Calculated properties

GeSe (space group R-3m), 2D form, 1L nanosheet / rVV10 / electron effective mass: 0.33 m_e
AlMn₂Si (space group I4/mmm) / GGA-PBEsol / lowest optical phonon at the zone centre (negative if imaginary): 175.9 cm⁻¹
Zn₂CaSb₂ (space group Amm2), P dopant on a Sb site (8-fold site), site fraction 1/12 / r²SCAN / density of states within about 0.4 eV of the Fermi level: 0.104 states/eV per atom
GaNbTiC (space group P-3m1), neutral Ga monovacancy, 32 atoms per supercell, pure elements as reference / GGA-PBEsol / formation energy: 3.01 eV
AuAsTe (space group Cm), (010) surface, 4.0 Å film / HSE03+SOC (remark: doubtful: it includes the strain energy of another functional's geometry) / surface energy: 0.23 J/m2
La2TaN3O (space group Immm), neutral Ta interstitial, 35-atom cell, from the pure elements / revTPSS (remark: doubtful: it includes the strain energy of another functional's geometry) / formation energy: 3.76 eV
AlGa₄N₂As₃ (space group R3m), (11-20)-oriented surface, film 5.5 angstroms in thickness / HSE / ionization potential: 5.49 eV
RuTi₃ (space group P4/mmm), (110)-oriented surface, film 4.3 angstroms in thickness / r²SCAN+SOC / density of states within about 0.2 eV of the Fermi level: 1.189 states/eV per atom
V₂Sr₃O₈ (space group R-3m), Ni dopant on a vanadium site, site fraction 1/4 / HSE / calculated widest gap near the Fermi level: 1.852 eV / net spin moment of the cell: 1 μB / largest spin moment on one atom: 1.179 μB [experiment: undoped V2Sr3O8 (R-3m): optical gap 3.75 eV (powder, diffuse reflectance edge)]
Zn₂IrSr (space group P6₃/mmc), Al dopant on a Zn site, site fraction 1/16 / GGA-PBEsol / substitution energy: -0.72 eV
AlLaSi₂ (space group P-3m1), (11-20)-oriented surface, film 4.2 angstroms in thickness / GGA-PBEsol / density of states within about 0.2 eV of the Fermi level: 0.648 states/eV per atom
SrS2 (space group C2/c), Cl substituting for S, 1 in 16 / HSE (remark: doubtful) / calculated widest gap near the Fermi level: 1.132 eV / net spin moment of the cell: 0.000 μB / largest spin moment on one atom: 0.000 μB [experiment: SrS2 (C2/c): band gap 2.47 eV (nanostructure, diffuse reflectance)]
Sr3MnN3 (space group Cmcm), neutral N interstitial, 28-atom cell / TASK / net spin moment of the cell: 1 μB / largest spin moment on one atom: 2.138 μB
Bi₂O₂BrI (space group P4mm) / HSEsol / calculated smallest direct gap: 2.715 eV / hole mass (harmonic mean over directions): 0.630 m_e
In₂PdIrBa (space group P4/nmm), (100)-oriented surface, film 7.0 angstroms in thickness / HSEsol+SOC (remark: doubtful: it includes the strain energy of another functional's geometry) / surface energy: 0.93 J/m2
AlCdSbTe (space group R3m), Ag dopant on a Cd site, site fraction 1/7 / DFT-LDA (remark: doubtful: it includes the strain energy of another functional's geometry) / substitution energy: 1.03 eV
Nb₂Ta₃N₅ (space group P-6m2), neutral N monovacancy (next to 6 Nb), 40 atoms per supercell, pure elements as reference / PET-OMat-S (machine-learned potential) / formation energy: 3.48 eV
Y2Pd6B (space group R-3m), (10-11) surface, 9.7 Å film / HSE (remark: doubtful) / density of states within about 0.2 eV of the Fermi level: 0.272 states/eV per atom
Pd₅YSi (space group P4/mmm) / HSE / density of states within about 0.4 eV of the Fermi level: 0.134 states/eV per atom
MoTiCN (space group P-3m1), neutral antisite Ti on the Mo sublattice, 32 atoms per supercell, pure elements as reference / HSE (remark: doubtful: it includes the strain energy of another functional's geometry) / formation energy: -1.39 eV
GaSc₃Mg₂O₈ (space group Cm), neutral Mg monovacancy (site 2 of 2), 28 atoms per supercell, pure elements as reference / HSE (remark: doubtful: it includes the strain energy of another functional's geometry) / formation energy: 9.46 eV
Au₂Pd₉Pt (space group P4/mmm), neutral Pd monovacancy (site 1 of 4), 24 atoms per supercell, pure elements as reference / PET-OMat-S (machine-learned potential) / formation energy: 0.99 eV
Cu₂Ag₅ (space group C2/m) / PET-OMAD-S (machine-learned potential) / shear modulus (Hill average): 33.01 GPa / Young's modulus (Hill average): 90.77 GPa / Poisson's ratio (Hill average): 0.375 / longitudinal speed of sound in a polycrystal: 3.974 km/s / transverse speed of sound in a polycrystal: 1.778 km/s / elastic Debye temperature: 241.4 K
Al₆Ni₂Co₃Rh (space group Fmmm), Pd dopant on a Ni site, site fraction 1/4 / GGA-PBEsol / density of states within about 0.4 eV of the Fermi level: 0.534 states/eV per atom / largest spin moment on one atom: 0.408 μB
SrTl2SnCl6 (space group R3), Se substituting for Cl (site 2 of 2), 1 in 18 / HSE / lattice constant a: 7.818 Å / lattice constant c: 19.01 Å / mean distance from the doped site to its 4 nearest neighbours: 3.006 Å / change in volume per atom: -1.867 %
CoAg2Cu3 (space group P-3m1) / r²SCAN / lowest optical phonon at the zone centre (negative if imaginary): 43.55 cm⁻¹
Zn3CoTe4O12 (space group P-1) / GGA-PBEsol / bulk modulus: 108 GPa
Al₃PdCa₂ (space group P6₃/mmc) / PET-OMAD-S (machine-learned potential) / lowest optical phonon at the zone centre (negative if imaginary): 103.9 cm⁻¹
NbTi₂Sb (space group P4/mmm), (110)-oriented surface, film 9.7 angstroms in thickness / GGA-PBEsol / density of states within about 0.2 eV of the Fermi level: 0.968 states/eV per atom
Au₄HfSc (space group P4/mmm), (110)-oriented surface, film 5.0 angstroms in thickness / r²SCAN+D3(BJ) / surface energy: 1.54 J/m2
SnPb₄S₃Se₂ (space group Imm2), neutral antisite Pb on the Se sublattice (next to 6 Pb), supercell size: 30 atoms / r²SCAN / calculated gap between filled and empty levels: 0.000 eV
Al₄PdY₅ (space group P4/mmm) / HSE / calculated band gap: 0.00 eV